Simulation summary

Calculations on beta-AlLi (Fd-3m, No. 227) with LAK yield a heat of formation of -0.19 eV atom⁻¹. Measurements on AlLi (Fd-3m) find a formation enthalpy of -13 kcal/mol, or -0.282 eV/atom (298 K). Calculations on malayaite (SnCaSiO5) with DFT (PBEsol) (remark: of the electrons alone, at long wavelengths) yield a refraction index of 1.87 and an optical anisotropy Δn of 0.0513. When it is measured, the refractive index is 1.784 (malayaite, at 589 nm, single value given for biaxial mineral). Calculations on rhombohedral V2O3 with HSEsol yield an orientation-averaged shear modulus G of 101 GPa, a polycrystalline Young's modulus E of 266 GPa, a ν_iso of 0.315, a C11 of 366 GPa, a C12 of 162 GPa and a C13 of 183 GPa. As measured, V2O3 (R-3c) has a shear modulus of 80.18 GPa (α-Al2O3 type (trigonal), single crystal, 273 K, Hill average, ultrasonic pulse), a Poisson's ratio of 0.294 (α-Al2O3 type (trigonal), single crystal, 298 K, Hill average, ultrasonic pulse), a C11 of 265 GPa (high-temperature metallic phase, 298 K), a C12 of 71.5 GPa (high-temperature metallic phase, 298 K) and a C13 of 148 GPa (trigonal, single crystal, 293 K, ultrasonic). With PBE0, we obtain for orthorhombic InSmBa2Te5 (Cmc21, No. 36) a V/N of 37.3 Å³ per atom. Experimentally, it has a volume of 35.76 Å³/atom (153 K, diffraction).